First-principles data

Q: What does HSE06 (partly with r²SCAN force constants) + Boltzmann transport (3- and 4-phonon and isotope scattering) give for cubic boron arsenide (remark: only informally compared with measurements)?
A: The lattice contribution to the thermal conductivity at 200 K is 2820 W/(m K), the lattice contribution to the thermal conductivity at room temperature is 1630 W/(m K), the lattice contribution to the thermal conductivity at 400 K is 1020 W/(m K) and the lattice contribution to the thermal conductivity at 600 K is 510 W/(m K).
In experiments on it, the thermal conductivity is 1200 W/(m K) (zincblende, single crystal, two-step CVT growth).

Q: What does PBEsol (partly with r²SCAN force constants) + T-matrix and Boltzmann transport give for Sb incorporated on the C sublattice (Sb_{C}) in 4H-silicon carbide (4H polytype, hexagonal (h) C site, neutral, 1 unpaired electron, 1e20 defects/cm³, averaged over directions) (remark: the same calculation in r2SCAN missed its lab check; leaves out scattering by the defect's spin or reorientation; from a small supercell, whose images affect the defect strongly; sensitive to a small gap between the defect's levels)?
A: The lattice contribution to the thermal conductivity at 200 K is 171 W/(m K), the lattice contribution to the thermal conductivity at 400 K is 101 W/(m K) and the lattice contribution to the thermal conductivity at 600 K is 75.2 W/(m K).

Task: estimate the r²SCAN + T-matrix and Boltzmann transport result for Co on In's site in ZnInGaO4 (space group R3m) (ordered model, neutral, 1e20 defects/cm³, averaged over directions) (remark: this method missed its lab check; the real, disordered material conducts heat much less well).
Answer: lattice contribution to the thermal conductivity at 200 K 38.9 W/(m K), lattice contribution to the thermal conductivity at 400 K 16.3 W/(m K) and lattice contribution to the thermal conductivity at 600 K 10.4 W/(m K)

Task: estimate the r²SCAN + T-matrix and Boltzmann transport result for substitutional Au (Au_{C}) in diamond (carbon) (neutral, 3 unpaired electrons, 1e20 defects/cm³) (remark: this method missed its lab check; leaves out scattering by the defect's spin or reorientation).
Answer: lattice contribution to the thermal conductivity at 200 K 485 W/(m K), lattice contribution to the thermal conductivity at 400 K 444 W/(m K) and lattice contribution to the thermal conductivity at 600 K 403 W/(m K)

Task: estimate the r²SCAN + T-matrix and Boltzmann transport result for Se on N's site in β-Si3N4 (space group P63/m) (2c (on the threefold axis) N site, charge +1, no free-carrier scattering, 1e20 defects/cm³, averaged over directions) (remark: this method missed its lab check on dopants that give free carriers; the defect's scattering is probably a little low; this method makes the pure crystal's conductivity far too high).
Answer: lattice contribution to the thermal conductivity at 200 K 119 W/(m K), lattice contribution to the thermal conductivity at 400 K 68.4 W/(m K) and lattice contribution to the thermal conductivity at 600 K 48.9 W/(m K)

Q: What does HSE06 (partly with r²SCAN force constants) + T-matrix and Boltzmann transport give for Ni on Mg's site in MgO (space group Fm-3m) (charge +2, no free-carrier scattering, 1e20 defects/cm³) (remark: the same calculation in r2SCAN missed its lab check on dopants that give free carriers; the defect's scattering is probably a little low)?
A: The lattice contribution to the thermal conductivity at 200 K is 69.3 W/(m K), the lattice contribution to the thermal conductivity at 400 K is 33.8 W/(m K) and the lattice contribution to the thermal conductivity at 600 K is 22.0 W/(m K).

Task: estimate the r²SCAN + T-matrix and Boltzmann transport result for substitutional Si (Si_{Ge}) in diamond-cubic germanium (neutral, 1e20 defects/cm³) (remark: this method missed its lab check).
Answer: lattice contribution to the thermal conductivity at 200 K 80.9 W/(m K), lattice contribution to the thermal conductivity at 400 K 40.0 W/(m K) and lattice contribution to the thermal conductivity at 600 K 26.2 W/(m K)

Q: What does r²SCAN + T-matrix and Boltzmann transport give for Co incorporated on the Al sublattice (Co_{Al}) in α-alumina (space group R-3c) (charge -1, 3 unpaired electrons, no free-carrier scattering, 1e20 defects/cm³, averaged over directions) (remark: this method missed its lab check on dopants that give free carriers; the defect's scattering is probably a little low; leaves out scattering by the defect's spin or reorientation)?
A: The lattice contribution to the thermal conductivity at 200 K is 57.0 W/(m K), the lattice contribution to the thermal conductivity at 400 K is 23.6 W/(m K) and the lattice contribution to the thermal conductivity at 600 K is 15.7 W/(m K).

Q: What does PBEsol (partly with r²SCAN force constants) + T-matrix and Boltzmann transport give for an interstitial Si atom (Si_{i}) in zinc-blende aluminum phosphide (space group F-43m) (charge +2, no free-carrier scattering, 1e20 defects/cm³) (remark: the same calculation in r2SCAN missed its lab check on dopants that give free carriers; the defect's scattering is probably a little low)?
A: The lattice contribution to the thermal conductivity at 200 K is 48.8 W/(m K), the lattice contribution to the thermal conductivity at 400 K is 27.7 W/(m K) and the lattice contribution to the thermal conductivity at 600 K is 19.9 W/(m K).

Task: estimate the PBEsol (partly with r²SCAN force constants) + T-matrix and Boltzmann transport result for In incorporated on the Hf sublattice (In_{Hf}) in monoclinic hafnium oxide (charge -1, no free-carrier scattering, 1e20 defects/cm³, averaged over directions) (remark: the same calculation in r2SCAN missed its lab check on dopants that give free carriers; the defect's scattering is probably a little low; the host's anharmonic force constants fit less well than usual).
Answer: lattice contribution to the thermal conductivity at 200 K 20.0 W/(m K), lattice contribution to the thermal conductivity at 400 K 9.17 W/(m K) and lattice contribution to the thermal conductivity at 600 K 6.16 W/(m K)

Q: What does r²SCAN + T-matrix and Boltzmann transport give for N incorporated on the O sublattice (N_{O}) in rutile tin dioxide (neutral, 1 unpaired electron, 1e20 defects/cm³, averaged over directions) (remark: this method missed its lab check; leaves out scattering by the defect's spin or reorientation)?
A: The lattice contribution to the thermal conductivity at 200 K is 75.9 W/(m K), the lattice contribution to the thermal conductivity at 400 K is 32.3 W/(m K) and the lattice contribution to the thermal conductivity at 600 K is 20.4 W/(m K).

Task: estimate the HSE06 (partly with r²SCAN force constants) + T-matrix and Boltzmann transport result for Fe incorporated on the Ga sublattice (Fe_{Ga}) in wurtzite gallium nitride (neutral, 5 unpaired electrons, 1e20 defects/cm³, averaged over directions) (remark: the same calculation in r2SCAN missed its lab check; leaves out scattering by the defect's spin or reorientation).
Answer: lattice contribution to the thermal conductivity at 200 K 359 W/(m K), lattice contribution to the thermal conductivity at 400 K 157 W/(m K) and lattice contribution to the thermal conductivity at 600 K 99.9 W/(m K)

Task: estimate the PBEsol (partly with r²SCAN force constants) + T-matrix and Boltzmann transport result for La incorporated on the Ge sublattice (La_{Ge}) in zinc-blende GeSi (ordered model, charge -1, La relaxed off the site, like an interstitial beside a vacancy, no free-carrier scattering, 1e20 defects/cm³) (remark: the same calculation in r2SCAN missed its lab check on dopants that give free carriers; from a small supercell, whose images affect the defect strongly; the real, disordered material conducts heat much less well; rough, as an atom is too loosely held to be harmonic).
Answer: lattice contribution to the thermal conductivity at 200 K 24.9 W/(m K), lattice contribution to the thermal conductivity at 400 K 16.3 W/(m K) and lattice contribution to the thermal conductivity at 600 K 13.1 W/(m K)

Q: What does HSE06 (partly with r²SCAN force constants) + T-matrix and Boltzmann transport give for O incorporated on the As sublattice (O_{As}) in zinc-blende aluminum arsenide (charge +1, O relaxed off the site, no free-carrier scattering, 1e20 defects/cm³) (remark: the same calculation in r2SCAN missed its lab check on dopants that give free carriers; the defect's scattering is probably a little low)?
A: The lattice contribution to the thermal conductivity at 200 K is 43.4 W/(m K), the lattice contribution to the thermal conductivity at 400 K is 26.5 W/(m K) and the lattice contribution to the thermal conductivity at 600 K is 19.9 W/(m K).

Task: estimate the PBEsol (partly with r²SCAN force constants) + T-matrix and Boltzmann transport result for H on P's site in zinc-blende InP (space group F-43m) (charge +2, H relaxed off the site, no free-carrier scattering, 1e20 defects/cm³) (remark: the same calculation in r2SCAN missed its lab check on dopants that give free carriers; the defect's scattering is probably a little low).
Answer: lattice contribution to the thermal conductivity at 200 K 17.0 W/(m K), lattice contribution to the thermal conductivity at 400 K 10.3 W/(m K) and lattice contribution to the thermal conductivity at 600 K 7.47 W/(m K)

Q: What does HSE06 (partly with r²SCAN force constants) + T-matrix and Boltzmann transport give for an interstitial Cr atom (Cr_{i}) in zinc-blende boron phosphide (space group F-43m) (neutral, 1e20 defects/cm³) (remark: the same calculation in r2SCAN missed its lab check; from a small supercell, whose images affect the defect strongly)?
A: The lattice contribution to the thermal conductivity at 200 K is 303 W/(m K), the lattice contribution to the thermal conductivity at 400 K is 142 W/(m K) and the lattice contribution to the thermal conductivity at 600 K is 102 W/(m K).

Task: estimate the HSE06 (partly with r²SCAN force constants) + Boltzmann transport (3- and 4-phonon and isotope scattering) result for diamond cubic Si (space group Fd-3m) (remark: only informally compared with measurements).
Answer: lattice contribution to the thermal conductivity at 200 K 314 W/(m K), lattice contribution to the thermal conductivity at room temperature 174 W/(m K), lattice contribution to the thermal conductivity at 400 K 121 W/(m K) and lattice contribution to the thermal conductivity at 600 K 73.4 W/(m K)
In the lab, it shows a thermal conductivity of 156 W/(m K) (300 K, handbook value).

Q: What does HSE06 (partly with r²SCAN force constants) + T-matrix and Boltzmann transport give for an interstitial H atom (H_{i}) in bixbyite indium oxide (space group Ia-3) (charge +1, no free-carrier scattering, 1e20 defects/cm³) (remark: the same calculation in r2SCAN missed its lab check on dopants that give free carriers; the defect's scattering is probably a little low)?
A: The lattice contribution to the thermal conductivity at 200 K is 20.4 W/(m K), the lattice contribution to the thermal conductivity at 400 K is 8.96 W/(m K) and the lattice contribution to the thermal conductivity at 600 K is 6.05 W/(m K).

Q: What does PBEsol (partly with r²SCAN force constants) + T-matrix and Boltzmann transport give for As incorporated on the Ga sublattice (As_{Ga}) in beta-gallium oxide (space group C2/m) (octahedral Ga site, charge +2, no free-carrier scattering, 1e20 defects/cm³, averaged over directions) (remark: the same calculation in r2SCAN missed its lab check on dopants that give free carriers; the defect's scattering is probably a little low)?
A: The lattice contribution to the thermal conductivity at 200 K is 25.2 W/(m K), the lattice contribution to the thermal conductivity at 400 K is 11.5 W/(m K) and the lattice contribution to the thermal conductivity at 600 K is 7.56 W/(m K).

Q: What does PBEsol (partly with r²SCAN force constants) + T-matrix and Boltzmann transport give for an interstitial Cu atom (Cu_{i}) in ZB gallium arsenide (charge +1, no free-carrier scattering, 1e20 defects/cm³) (remark: the same calculation in r2SCAN missed its lab check on dopants that give free carriers; the defect's scattering is probably a little low; rough, as an atom is too loosely held to be harmonic; rough, as it relaxed to another structure than r2SCAN's; that move may be an artifact of one k-point)?
A: The lattice contribution to the thermal conductivity at 200 K is 25.0 W/(m K), the lattice contribution to the thermal conductivity at 400 K is 14.5 W/(m K) and the lattice contribution to the thermal conductivity at 600 K is 10.3 W/(m K).

Q: What does r²SCAN + T-matrix and Boltzmann transport give for N incorporated on the O sublattice (N_{O}) in monoclinic zirconia (space group P21/c) (threefold O site, charge -1, no free-carrier scattering, 1e20 defects/cm³, averaged over directions) (remark: this method missed its lab check on dopants that give free carriers; the defect's scattering is probably a little low; the host's anharmonic force constants fit less well than usual)?
A: The lattice contribution to the thermal conductivity at 200 K is 16.9 W/(m K), the lattice contribution to the thermal conductivity at 400 K is 7.85 W/(m K) and the lattice contribution to the thermal conductivity at 600 K is 5.39 W/(m K).

Task: estimate the PBEsol (partly with r²SCAN force constants) + T-matrix and Boltzmann transport result for Ge incorporated on the Be sublattice (Ge_{Be}) in wurtzite beryllium oxide (space group P63mc) (charge +2, no free-carrier scattering, 1e20 defects/cm³, averaged over directions) (remark: the same calculation in r2SCAN missed its lab check on dopants that give free carriers; the defect's scattering is probably a little low).
Answer: lattice contribution to the thermal conductivity at 200 K 206 W/(m K), lattice contribution to the thermal conductivity at 400 K 130 W/(m K) and lattice contribution to the thermal conductivity at 600 K 94.6 W/(m K)

Task: estimate the PBEsol (partly with r²SCAN force constants) + T-matrix and Boltzmann transport result for an interstitial C atom (C_{i}) in wurtzite aluminum nitride (charge +2, no free-carrier scattering, 1e20 defects/cm³, averaged over directions) (remark: the same calculation in r2SCAN missed its lab check on dopants that give free carriers; the defect's scattering is probably a little low; from a small supercell, whose images affect the defect strongly).
Answer: lattice contribution to the thermal conductivity at 200 K 163 W/(m K), lattice contribution to the thermal conductivity at 400 K 91.6 W/(m K) and lattice contribution to the thermal conductivity at 600 K 66.9 W/(m K)

Task: estimate the PBEsol (partly with r²SCAN force constants) + T-matrix and Boltzmann transport result for As incorporated on the N sublattice (As_{N}) in BN (boron nitride) (space group F-43m) (neutral, 1e20 defects/cm³) (remark: the same calculation in r2SCAN missed its lab check).
Answer: lattice contribution to the thermal conductivity at 200 K 533 W/(m K), lattice contribution to the thermal conductivity at 400 K 304 W/(m K) and lattice contribution to the thermal conductivity at 600 K 256 W/(m K)